Simulation summary

Formula  Symmetry  System  Theory  Remark  Result  measured
PdTeSe  P3m1, #156  +3% equibiaxial strain in (0001)  LDA  -  D(E) averaged from about 0.2 eV below to about 0.2 eV above E_F 0.452 states/eV per atom  -
purple gold (AuAl2)  -  -  GGA-PBEsol  -  D(E) averaged from about 0.2 eV below to about 0.2 eV above E_F 0.300 states/eV per atom; mean Fermi velocity ⟨v_F⟩ 11.05 10⁵ m/s  -
hcp Ir  P63/mmc, #194  P = 15 GPa  LDA  -  D(E) averaged from about 0.2 eV below to about 0.2 eV above E_F 1.063 states/eV per atom  -
NbMoS4  P-6m2, #187  uniaxially strained by -0.5% along [1-100]  GGA-PBEsol  -  D(E) averaged from about 0.2 eV below to about 0.2 eV above E_F 0.425 states/eV per atom  -
TaRe2S5Se  -  2D form, uniaxial strain of +2.4% in the sheet plane, transverse to the shortest primitive vector  GGA-PBEsol  doubtful: the average over energy may be far from the value at the Fermi level itself, and can even change the other way  D(E) averaged from about 0.2 eV below to about 0.2 eV above E_F 0.380 states/eV per atom  -
hcp Cd  -  P = 1.5 GPa  r²SCAN  -  D(E) averaged from about 0.2 eV below to about 0.2 eV above E_F 0.201 states/eV per atom; mean Fermi velocity ⟨v_F⟩ 15.11 10⁵ m/s  -
B11 TiCu  -  P = 12 GPa  GGA-PBEsol  -  D(E) averaged from about 0.2 eV below to about 0.2 eV above E_F 0.557 states/eV per atom; mean Fermi velocity ⟨v_F⟩ 4.047 10⁵ m/s; melting point 1393 K  TiCu (P4/nmm) at ambient pressure: melting point 1258 K
HfTa3C4  C2/m, #12  -1% equibiaxial strain in (100)  GGA-PBE  -  D(E) averaged from about 0.2 eV below to about 0.2 eV above E_F 0.278 states/eV per atom  -
Ag4In  P-6m2, #187  -  GGA-PBEsol  -  D(E) averaged from about 0.2 eV below to about 0.2 eV above E_F 0.249 states/eV per atom  -
WMo  Cmmm, #65  -  GGA-PBE  -  D(E) averaged from about 0.2 eV below to about 0.2 eV above E_F 0.534 states/eV per atom; mean Fermi velocity ⟨v_F⟩ 7.728 10⁵ m/s; relative total energy (Ama2 phase taken as zero) -89.43 meV/atom  -
Ti2SiGe  Pmmm, #47  (001) biaxial strain, ε_∥ = +1%, ε_⊥ = 0  GGA-PBEsol  -  D(E) averaged from about 0.2 eV below to about 0.2 eV above E_F 0.628 states/eV per atom  -
Sr2IrO4  I4/mmm, #139  -  r²SCAN  -  D(E) averaged from about 0.2 eV below to about 0.2 eV above E_F 0.501 states/eV per atom  -
RuNiGe2  P4/mmm, #123  -  WC  -  D(E) averaged from about 0.2 eV below to about 0.2 eV above E_F 0.563 states/eV per atom  -
TiNbO4  I-4m2, #119  uniaxially strained by -1.6% along [110]  GGA-PBEsol  -  D(E) averaged from about 0.2 eV below to about 0.2 eV above E_F 0.633 states/eV per atom; spin polarization near E_F 55.56 %; maximum spin magnetic moment on a single atom 0.360 Bohr magnetons; total energy per atom referenced to zero strain 1.229 meV/atom; axial stress under uniaxial loading (tensile positive) -1.923 GPa  -
NiO  -  sheet, -2.4% uniaxial strain in its plane, at right angles to a shortest lattice vector  WC  -  D(E) averaged from about 0.2 eV below to about 0.2 eV above E_F 0.741 states/eV per atom; spin polarization near E_F -29.51 %; maximum spin magnetic moment on a single atom 0.774 Bohr magnetons  -
AlB2-type LuB2  -  -1.5% equibiaxial strain in (0001)  rSCAN  -  D(E) averaged from about 0.2 eV below to about 0.2 eV above E_F 0.270 states/eV per atom; mean Fermi velocity ⟨v_F⟩ 7.257 10⁵ m/s  -
ZrNbN2  P4/mmm, #123  -3.6% equibiaxial strain in (110)  GGA-PBEsol  -  D(E) averaged from about 0.2 eV below to about 0.2 eV above E_F 0.405 states/eV per atom; mean Fermi velocity ⟨v_F⟩ 8.623 10⁵ m/s  -
PdNi3Ag2Sn2  Pm, #6  +0.75% equibiaxial strain in (010)  GGA-PBE  -  D(E) averaged from about 0.2 eV below to about 0.2 eV above E_F 0.593 states/eV per atom; total energy per atom referenced to zero strain 0.639 meV/atom; average of the two in-plane principal stresses (tension taken as positive) 1.058 GPa  -
CdZnSeTe  R3m  on the lattice of PbZnSeTe  LDA (VWN)  -  D(E) averaged from about 0.2 eV below to about 0.2 eV above E_F 0.406 states/eV per atom; mean Fermi velocity ⟨v_F⟩ 4.196 10⁵ m/s  -
2H-Ag  -  -  GGA-PBE  -  D(E) averaged from about 0.2 eV below to about 0.2 eV above E_F 0.295 states/eV per atom  -
GeSi2C2Sn  Imm2, #44  +0.75% equibiaxial strain in (010)  TPSS  -  D(E) averaged from about 0.2 eV below to about 0.2 eV above E_F 0.251 states/eV per atom  -
Ti2SeS  Pmm2  +3.6% biaxial strain in the (010) plane, other dimensions held  r²SCAN  doubtful  D(E) averaged from about 0.2 eV below to about 0.2 eV above E_F 0.173 states/eV per atom  -
InGa  Aem2  +2.4% uniaxial strain along [001]  PBEsol+D3(BJ)  -  D(E) averaged from about 0.2 eV below to about 0.2 eV above E_F 0.224 states/eV per atom  -
HfZr3C4  C2/m, #12  +1.5% equibiaxial strain in (010)  SCAN  doubtful: the k-mesh, or the interpolation on it, may be too coarse  D(E) averaged from about 0.2 eV below to about 0.2 eV above E_F 0.132 states/eV per atom  -
PtCoSi  F-43m, #216  -  GGA-PBE  -  D(E) averaged from about 0.2 eV below to about 0.2 eV above E_F 1.215 states/eV per atom; mean Fermi velocity ⟨v_F⟩ 2.583 10⁵ m/s  -
Ti2GaAl  P4/mmm, #123  uniaxially strained by +3% along [110]  r²SCAN  -  D(E) averaged from about 0.2 eV below to about 0.2 eV above E_F 0.740 states/eV per atom; mean Fermi velocity ⟨v_F⟩ 3.945 10⁵ m/s  -
Mn2PtNi  Cmmm, #65  -  GGA-PBEsol  -  D(E) averaged from about 0.2 eV below to about 0.2 eV above E_F 0.646 states/eV per atom; mean Fermi velocity ⟨v_F⟩ 3.870 10⁵ m/s; spin polarization near E_F -26.92 %; maximum spin magnetic moment on a single atom 3.478 Bohr magnetons  -
NbTaMo2  Fm-3m, #225  (001) biaxial strain, ε_∥ = -3%, ε_⊥ = 0  optB86b-vdW  -  D(E) averaged from about 0.2 eV below to about 0.2 eV above E_F 0.547 states/eV per atom  -
NaLiGe2  Imm2, #44  -  GGA-PBE  -  D(E) averaged from about 0.2 eV below to about 0.2 eV above E_F 0.147 states/eV per atom  -
β′-MgAg  -  +1.5% equibiaxial strain in (001)  TPSS  -  D(E) averaged from about 0.2 eV below to about 0.2 eV above E_F 0.279 states/eV per atom; mean Fermi velocity ⟨v_F⟩ 12.59 10⁵ m/s; total energy per atom referenced to zero strain 1.295 meV/atom; average of the two in-plane principal stresses (tension taken as positive) 1.036 GPa  -
CuAuZn2Ge2  R3m, #160  -  GGA-PBEsol  -  D(E) averaged from about 0.2 eV below to about 0.2 eV above E_F 0.307 states/eV per atom  -
VOBr  -  2D form, strained -0.75% along both in-plane axes  LDA  -  D(E) averaged from about 0.2 eV below to about 0.2 eV above E_F 0.846 states/eV per atom; spin polarization near E_F 98.14 %; maximum spin magnetic moment on a single atom 1.846 Bohr magnetons; average in-plane stress (tensile positive) -1.141 N/m  -